Zn3HgS3Se (R3m, #160), neutral missing Se atom (v_Se), cell size N_atoms = 32
functional: OFR2
calculated widest gap near the Fermi level: 1.125 eV
calculated gap between filled and empty levels: 1.125 eV

Ba3SiO5 (I4/mcm), B substituting for Si, 1 in 8
functional: r2SCAN+D3(BJ)-ATM
calculated widest gap near the Fermi level: 4.062 eV
calculated gap between filled and empty levels: 0.000 eV

ThCs2Br5I (I4mm, #107), neutral I antisite on the Br site (I_Br) (5-fold site), cell size N_atoms = 36
functional: HSE
calculated widest gap near the Fermi level: 4.814 eV
calculated gap between filled and empty levels: 4.814 eV

ZnSO4 (Pnma)
functional: GW (G0W0@r2SCAN)
calculated widest gap near the Fermi level: 7.291 eV
calculated gap between filled and empty levels: 7.291 eV

AlGeTe3, neutral missing Ge atom (v_Ge) in a sheet, cell size N_atoms = 40
functional: mBEEF
calculated widest gap near the Fermi level: 0.879 eV
calculated gap between filled and empty levels: 0.000 eV

Sn2Ge2STe3 (R3m, #160), In dopant on a Sn site (In_Sn) (3-fold site), 1 out of 8
functional: HSE
calculated widest gap near the Fermi level: 0.472 eV
calculated gap between filled and empty levels: 0.000 eV

GeSbF5 (P1, #1), Bi dopant on a Sb site (Bi_Sb) (site 1 of 2), 1 out of 4
functional: TM
calculated widest gap near the Fermi level: 4.295 eV
calculated gap between filled and empty levels: 4.295 eV

Zn3BeSe4 (P-43m, #215), P dopant on a Se site (P_Se), 1 out of 16
functional: GGA-PBEsol
calculated widest gap near the Fermi level: 1.816 eV
calculated gap between filled and empty levels: 0.000 eV

Mg3Cd2HgTe6 (Cm), neutral Hg-on-Te antisite (site 5 of 6), 36-atom cell
functional: DFT-LDA
calculated widest gap near the Fermi level: 0.872 eV
calculated gap between filled and empty levels: 0.872 eV

enargite-type Cu3PSe4, Sc dopant on a Cu site (Sc_Cu) (site 1 of 2), 1 out of 12
functional: vdW-DF
calculated widest gap near the Fermi level: 0.562 eV
calculated gap between filled and empty levels: 0.562 eV
measured: undoped Cu3PSe4 (Pmn21): band gap 1.35 eV (optical band gap)

ZnCd5SeTe5 (Cm, #8)
functional: HSE
calculated widest gap near the Fermi level: 1.288 eV
calculated gap between filled and empty levels: 1.288 eV

ferroelectric orthorhombic HfO2, Pb dopant on a Hf site (Pb_Hf), doped with 6.25% lead
functional: r²SCAN
calculated widest gap near the Fermi level: 2.897 eV
calculated gap between filled and empty levels: 2.897 eV
measured: undoped HfO2 (phase not stated): band gap 5.68 eV (approximate value)

RbIO2F2 (Pca2_1, #29), neutral missing O atom (v_O) (2-fold site), cell size N_atoms = 24
functional: r2SCAN+D3(BJ)-ATM
calculated widest gap near the Fermi level: 2.980 eV
calculated gap between filled and empty levels: 2.980 eV

LaKGeS4 (P2_1, #4)
functional: r2SCANh
calculated widest gap near the Fermi level: 3.495 eV
calculated gap between filled and empty levels: 3.495 eV
measured: band gap 3.4 eV (monoclinic)

cubic CdCsCl3, neutral missing Cl atom (v_Cl), cell size N_atoms = 35
functional: r²SCAN
calculated widest gap near the Fermi level: 2.442 eV
calculated gap between filled and empty levels: 0.000 eV
measured: undoped CdCsCl3 (P63/mmc): optical gap 4.75 eV (optical absorption)

Zn5Hg3S8 (Pm, #6), neutral missing Hg atom (v_Hg) (site 3 of 3), cell size N_atoms = 32
functional: DSH
remark: doubtful: the moment doesn't fit the electron count, so bands are partly filled on this k-mesh
calculated widest gap near the Fermi level: 1.437 eV
calculated gap between filled and empty levels: 0.000 eV
net spin moment of the cell: 1.25 μB
largest spin moment on one atom: 0.272 μB

Pd3Pt3S11Cl (P1, #1), two solute atoms far from each other
functional: DFT-LDA
calculated widest gap near the Fermi level: 0.357 eV
calculated gap between filled and empty levels: 0.000 eV

SnBGe10 (P1, #1), middle impurity pair
functional: HSE
calculated widest gap near the Fermi level: 0.482 eV
calculated gap between filled and empty levels: 0.000 eV

InBiSb2Te6, As dopant on a Te site (As_Te) (next to 1 In and 2 Sb) in a sheet, 1 out of 12
functional: HSE
remark: doubtful: the moment doesn't fit the electron count, so bands are partly filled on this k-mesh
calculated widest gap near the Fermi level: 0.376 eV
calculated gap between filled and empty levels: 0.000 eV
net spin moment of the cell: 0.500 μB
largest spin moment on one atom: 0.130 μB

FeGe5N6O3 (P1, #1), middle impurity pair
functional: PBE0
remark: doubtful
calculated widest gap near the Fermi level: 2.160 eV

Sr8Sn4PO15 (Cmm2)
functional: r²SCAN
calculated widest gap near the Fermi level: 1.188 eV
calculated gap between filled and empty levels: 0.094 eV

GaInP2 (R3m, #160), S dopant on a P site (S_P) (site 6 of 8), doped with 12.5% sulfur
functional: HSE
calculated widest gap near the Fermi level: 0.613 eV
calculated gap between filled and empty levels: 0.000 eV
measured: undoped GaInP2 (phase not stated): band gap 1.8 eV

TiYSi2O7 (C2, #5), neutral missing O atom (v_O) (site 2 of 4), cell size N_atoms = 33
functional: HSE
remark: doubtful
calculated widest gap near the Fermi level: 2.946 eV

Cd3SeTe2 (P-4m2, #115), P dopant on a Te site (P_Te) (site 2 of 3), 1 out of 8
functional: r²SCAN
calculated widest gap near the Fermi level: 0.925 eV
calculated gap between filled and empty levels: 0.000 eV